compound, space group, case, theory, remark, result, expt.
HfZrPtS₆, -, "neutral Hf antisite on the Pt site in a sheet, 36-atom simulation cell", GGA-PBE, -, calculated largest energy gap near the Fermi level 1.136 eV; calculated energy gap between occupied and unoccupied states 1.136 eV, -
LiLa₄CuO₈, Cmmm, "neutral O vacancy (next to 1 Cu and 1 Li), 28-atom simulation cell", optB88-vdW, -, calculated largest energy gap near the Fermi level 0.434 eV; calculated energy gap between occupied and unoccupied states 0.298 eV, -
In2Al4NAs5, P3m1, -, GGA-PBE, "doubtful: the k-points may have missed a band edge, or a crossing of bands", calculated largest energy gap near the Fermi level 0.218 eV, -
Rb₂Pd₃Se₄, Fddd, "Fe incorporated on the Pd sublattice (site 2 of 2), substituted fraction x = 1/12", B3LYP, "doubtful: the cell, or its vacuum, may be too small for this result", calculated largest energy gap near the Fermi level 2.169 eV; calculated energy gap between occupied and unoccupied states 2.169 eV, -
Sn4S5Se3, Cm, -, PBE0@PBE, -, calculated largest energy gap near the Fermi level 1.967 eV; calculated energy gap between occupied and unoccupied states 1.967 eV, "SnS1.25Se0.75 (alloy, P-3m1): optical gap 1.71 eV (300 K, piezoreflectance)"
ScAlN₂, P4̄m2, "neutral Sc vacancy, 32-atom simulation cell", r2SCANh, -, calculated largest energy gap near the Fermi level 1.326 eV; calculated energy gap between occupied and unoccupied states 1.055 eV; net spin magnetisation per cell 3 μ_B; highest spin moment of any atom 0.481 μ_B, -
Li2TaNbO6, R3, "Ni substituting for Li (site 1 of 2), 1 in 8", PBE0, -, calculated largest energy gap near the Fermi level 4.150 eV; calculated energy gap between occupied and unoccupied states 0.000 eV; net spin magnetisation per cell 1 μ_B; highest spin moment of any atom 1.637 μ_B, -
potassium wolframate, P1̄, "Mo incorporated on the W sublattice, substituted fraction x = 1/4", HSE06@PBE, -, calculated largest energy gap near the Fermi level 6.236 eV; calculated energy gap between occupied and unoccupied states 6.236 eV, -
CaHgOS, P6₃mc, "In incorporated on the Ca sublattice, at a (0001) biaxial strain of +1.6% (ordered structure's axes), site fraction 1/8", GGA-PBEsol, -, calculated largest energy gap near the Fermi level 0.299 eV; calculated energy gap between occupied and unoccupied states 0.000 eV, -
2H-gallium(III) phosphide, -, "Ge incorporated on the Ga sublattice, substituted fraction x = 1/18", GGA-PBEsol, -, calculated largest energy gap near the Fermi level 0.759 eV; calculated energy gap between occupied and unoccupied states 0.000 eV, "GaP (P63mc): band gap 2.19 eV (nanostructure, film, 10 K, photoluminescence excitation)"
AlBN₂, R3m, "neutral N vacancy (next to 1 Al and 3 B), 28-atom simulation cell", PBE0, "doubtful: the moment doesn't fit the electron count, so bands are partly filled on this k-mesh", calculated largest energy gap near the Fermi level 1.107 eV; calculated energy gap between occupied and unoccupied states 0.000 eV; net spin magnetisation per cell 0.750 μ_B; highest spin moment of any atom 0.082 μ_B, -
Mg5ZnO6, Cmmm, "neutral O vacancy (site 4 of 4), 24-atom cell", DFT-LDA, -, calculated largest energy gap near the Fermi level 1.553 eV; calculated energy gap between occupied and unoccupied states 1.553 eV, -
PbSn₂SSe₂, P3m1, -, WC, "doubtful: the k-points may have missed a band edge, or a crossing of bands", calculated largest energy gap near the Fermi level 0.327 eV; calculated energy gap between occupied and unoccupied states 0.327 eV, -
GST-124, R3m, "Sn incorporated on the Sb sublattice (site 2 of 2), substituted fraction x = 1/8", r²SCAN, -, calculated largest energy gap near the Fermi level 0.268 eV; calculated energy gap between occupied and unoccupied states 0.000 eV, -
Na₂LiGaAs₂, Cmce, "Sn incorporated on the As sublattice (site 1 of 2), substituted fraction x = 1/8", mBJ, -, calculated largest energy gap near the Fermi level 0.851 eV; calculated energy gap between occupied and unoccupied states 0.454 eV, -
tetragonal SrTiO3, I4/mcm, -, HSE, -, calculated largest energy gap near the Fermi level 3.347 eV; calculated energy gap between occupied and unoccupied states 3.347 eV, "band gap 3.2 eV (single crystal, 4.2 K, spectroscopic ellipsometry)"
Ge₂ZrTiO₈, C222, "neutral O self-interstitial, 36-atom simulation cell", BLYP, -, calculated largest energy gap near the Fermi level 2.763 eV; calculated energy gap between occupied and unoccupied states 2.763 eV, -
scandium orthoaluminate, R3c, -, MS2, -, calculated largest energy gap near the Fermi level 5.188 eV; calculated energy gap between occupied and unoccupied states 5.188 eV, -
Pt₄SeS₇, -, two-dimensional crystal, BLYP, -, calculated largest energy gap near the Fermi level 1.641 eV; calculated energy gap between occupied and unoccupied states 1.641 eV, -
cesium monoxide, R3̄m, -, B3LYP, -, calculated largest energy gap near the Fermi level 1.815 eV; calculated energy gap between occupied and unoccupied states 1.815 eV, "band gap 1.65 eV (powder, 4.2 K, optical absorption)"
Sn₃Ge₃N₈, R3, "C incorporated on the N sublattice (next to 3 Sn), substituted fraction x = 1/16", GGA-PBEsol, -, calculated largest energy gap near the Fermi level 0.387 eV; calculated energy gap between occupied and unoccupied states 0.387 eV, -
GaAlAs₂, Pmc2₁, -, HSE06@PBE, -, calculated largest energy gap near the Fermi level 1.507 eV; calculated energy gap between occupied and unoccupied states 1.507 eV, -
SrCu2S2, I4/mmm, "N substituting for S, 1 in 10", PBE0, "doubtful: the moment doesn't fit the electron count, so bands are partly filled on this k-mesh", calculated largest energy gap near the Fermi level 1.320 eV; calculated energy gap between occupied and unoccupied states 0.000 eV; net spin magnetisation per cell 0.750 μ_B; highest spin moment of any atom 0.178 μ_B, -
Al4As3Sb, P3m1, -, HSE06+D3(BJ), -, calculated largest energy gap near the Fermi level 1.375 eV; calculated energy gap between occupied and unoccupied states 1.375 eV, -